{"formula": "Rb2LiCaCl5", "sg": "Cmc21", "xc": "r2SCAN+rVV10", "mean electron effective mass [m_e]": 1.10}
{"formula": "C5H12N2O", "sg": "C2/c", "xc": "r2SCAN+rVV10", "volume [Å³/atom]": 7, "expt.": "volume = 8.28 Å³/atom (200 K, diffraction)"}
{"formula": "FeRh2Cu2", "sg": "R-3m", "xc": "r2SCAN", "absorption of a small sphere in water (400 to 700 nm) [μm²/μm³]": 12, "absorption of a small sphere in water (700 to 1350 nm) [μm²/μm³]": 4.1}
{"formula": "Cs2Sn2As2Se", "sg": "C2/m", "xc": "HSE06", "calculated band gap [eV]": 0.0}
{"formula": "VMnRuPt", "sg": "Pmmm", "xc": "r2SCAN", "plasma frequency [eV]": 4.74, "rms Fermi velocity [×10⁵ m/s]": 3.39, "resistivity times mean free path [×10⁻¹⁶ Ω m²]": 8.25, "lowest plasma frequency [eV]": 4.50, "highest plasma frequency [eV]": 4.90, "resistivity times mean free path along best axis [×10⁻¹⁶ Ω m²]": 8.02}
{"formula": "Zn3I2Cl4", "sg": "P-4m2", "xc": "r2SCAN shifted to the HSE06 gap + SOC", "refractive index at 589 nm (across c)": 1.97, "refractive index at 589 nm (along c)": 1.98}
{"formula": "SrLaB12", "sg": "P4/mmm", "xc": "r2SCAN", "shear modulus [GPa]": 132, "Young's modulus [GPa]": 313, "Poisson ratio": 0.19, "density [g/cm³]": 4.09, "hydrostatic bulk modulus [GPa]": 168, "universal anisotropy index": 1.0}
{"formula": "ScVB3", "sg": "Cmcm", "xc": "r2SCAN", "absorption of a small sphere in water (400 to 700 nm) [μm²/μm³]": 13, "absorption of a small sphere in water (700 to 1350 nm) [μm²/μm³]": 6.5}